{"compound": "HfFeNi4", "space_group": "F-43m, no. 216", "method": "r2SCAN meta-GGA", "magnetization [T]": 0.65, "spin polarization at the Fermi level [%]": -17}
{"compound": "CoNiCu2", "space_group": "R3m, no. 160", "method": "r2SCAN meta-GGA", "bulk resistivity times mean free path along the axis where the product is largest [×10⁻¹⁶ Ω m²]": 12.3, "current spin polarization [%]": 55}
{"compound": "SrPdCu2Ga4", "space_group": "R-3m, no. 166", "method": "r2SCAN meta-GGA", "real part of the dielectric function at 633 nm": -3.7, "imaginary part of the dielectric function at 633 nm": 13}
{"compound": "rhodium triiodide (RhI3)", "space_group": "R-3, no. 148", "method": "r²SCAN+rVV10 shifted to the HSE06 gap", "theoretical offset of the absorption onset above the band gap [eV]": 0.13, "photon energy at which the direct absorption coefficient reaches 10 μm⁻¹ [eV]": 2.28, "α_dir(589 nm) [per μm]": 0.00, "ideal solar cell efficiency for a 0.5 μm thick absorber with direct absorption only [%]": 18.2}
{"compound": "Rb5Br4Cl", "space_group": "I4/mmm, no. 139", "method": "HSE06 hybrid DFT", "theoretical min. direct gap [eV]": 5.57, "theoretical electronic band gap E_g with SOC included [eV]": 5.40, "theoretical direct band gap with SOC [eV]": 5.40}
{"compound": "Li2Nd2Ge3", "space_group": "Cmcm, no. 63", "method": "r2SCAN meta-GGA", "bulk resistivity times mean free path along the axis where the product is largest [×10⁻¹⁶ Ω m²]": 123}
{"compound": "LaMg2VN4", "space_group": "Pmn21", "method": "r2SCAN meta-GGA", "electron occupation of the 2p subshell per nitrogen atom": 4.3, "VBM-referenced center of mass of the occupied N 2p partial DOS [eV]": -1.93}
{"compound": "Mg30AlVO32", "space_group": "P4/mmm, no. 123", "method": "r²SCAN+U", "V NQCC (absolute value) [MHz]": 1.34, "position of the highest-frequency peak in the vanadium NQR spectrum [MHz]": 0.286}
{"compound": "Nb2Mn3Pd", "space_group": "Ama2", "method": "r2SCAN meta-GGA", "bulk resistivity times mean free path along the axis where the product is largest [×10⁻¹⁶ Ω m²]": 41.2}
{"compound": "Cr4InGaN2", "space_group": "P-6m2, no. 187", "method": "r2SCAN meta-GGA", "shear modulus μ [GPa]": 98.6, "Young's modulus of elasticity [GPa]": 239, "Poisson's ratio ν": 0.21, "density [g/cm3]": 6.98, "K [GPa]": 138, "universal anisotropy index A^U": 0.02}
{"compound": "La5Au2Zn", "space_group": "I4/mcm, no. 140", "method": "r2SCAN meta-GGA", "shear modulus μ [GPa]": 14.5, "Young's modulus of elasticity [GPa]": 38.9, "Poisson's ratio ν": 0.34, "density [g/cm3]": 8.13, "K [GPa]": 37.1, "universal anisotropy index A^U": 0.80}
{"compound": "K2ZnAt4O12·2H2O", "space_group": "C2, no. 5", "method": "r2SCAN meta-GGA", "electric field gradient V_zz at Zn [×10²¹ V/m²]": -5.38, "zinc electric field gradient (EFG) asymmetry parameter": 0.52, "Zn NQCC (absolute value) [MHz]": 15.9, "position of the highest-frequency peak in the zinc NQR spectrum [MHz]": 4.54}
{"compound": "CrRe2Se4", "space_group": "P1, no. 1", "method": "r2SCAN meta-GGA", "modulus of the Cr atomic spin moment with SO coupling [μB]": 1.52}
{"compound": "Y2Pd5In", "space_group": "I4mm, no. 107", "method": "r2SCAN meta-GGA", "electric field gradient V_zz at Y [×10²¹ V/m²]": -2.74, "yttrium electric field gradient (EFG) asymmetry parameter": 0.74, "electric field gradient V_zz at In [×10²¹ V/m²]": 6.11, "indium electric field gradient (EFG) asymmetry parameter": 0.00, "In NQCC (absolute value) [MHz]": 114, "position of the highest-frequency peak in the indium NQR spectrum [MHz]": 19.0}
{"compound": "C6H4Ag2AsNO6", "space_group": "P2_1, no. 4", "method": "HSE06 hybrid DFT", "theoretical electronic band gap [eV]": 2.03}
{"compound": "K5HCl4", "space_group": "R-3m, no. 166", "method": "r²SCAN+rVV10", "formation energy from the elements [eV atom⁻¹]": -1.88}
{"compound": "LiAg3Np2S6", "space_group": "C2/m", "method": "r2SCAN meta-GGA", "conduction-band effective mass [m0]": 13.00}
{"compound": "Ti6IrSn2", "space_group": "P-62m, no. 189", "method": "r2SCAN meta-GGA", "average volume of titanium atoms by Bader partitioning [Å^3]": 12.9, "average volume of iridium atoms by Bader partitioning [Å^3]": 27.7, "average volume of tin atoms by Bader partitioning [Å^3]": 29.1}
{"compound": "CaZrV2O7", "space_group": "C2, no. 5", "method": "r²SCAN+U", "Zr NQCC (absolute value) [MHz]": 28.7, "position of the highest-frequency peak in the zirconium NQR spectrum [MHz]": 8.13, "electric field gradient V_zz at V [×10²¹ V/m²]": 4.31, "vanadium electric field gradient (EFG) asymmetry parameter": 0.85, "V NQCC (absolute value) [MHz]": 5.42, "position of the highest-frequency peak in the vanadium NQR spectrum [MHz]": 1.07}
{"compound": "rock-salt holmium monophosphide", "method": "r2SCAN meta-GGA", "450 nm reflectance [%]": 33, "550 nm reflectance [%]": 34, "633 nm reflectance [%]": 37, "650 nm reflectance [%]": 37}
{"compound": "Nb4Ga2N", "space_group": "Pbam, no. 55", "method": "r2SCAN meta-GGA", "imaginary part of the interband dielectric function at 3 eV": 18, "imaginary part of the interband dielectric function at 5 eV": 11}
{"compound": "La2PdPt", "space_group": "Amm2, no. 38", "method": "r2SCAN meta-GGA", "closest Pd–Pt contact distance [Å]": 3.04, "closest La–Pt contact distance [Å]": 3.06, "closest La–Pd contact distance [Å]": 3.07}
{"compound": "La6CuAu", "space_group": "I4/mmm, no. 139", "method": "r2SCAN meta-GGA", "electron occupation of the 5d subshell per lanthanum atom": 2.3, "E_F-referenced center of mass of the occupied La 5d partial DOS [eV]": -1.12, "electron occupation of the 4f subshell per lanthanum atom": 0.1, "E_F-referenced center of mass of the occupied La 4f partial DOS [eV]": -0.87, "electron occupation of the 3d subshell per copper atom": 9.7, "E_F-referenced center of mass of the occupied Cu 3d partial DOS [eV]": -2.87}
{"compound": "Ga", "space_group": "Cmcm", "method": "r2SCAN meta-GGA", "electric field gradient V_zz at Ga [×10²¹ V/m²]": 3.21, "gallium electric field gradient (EFG) asymmetry parameter": 0.33, "Ga NQCC (absolute value) [MHz]": 13.3, "position of the highest-frequency peak in the gallium NQR spectrum [MHz]": 6.76, "measured": "Ga (Cmce): field gradient asymmetry = 0.171 (for Ga, at 285 K, by nuclear quadrupole resonance), quadrupole coupling = 21.648 MHz (for Ga, for ⁶⁹Ga, at 285 K, by nuclear quadrupole resonance)"}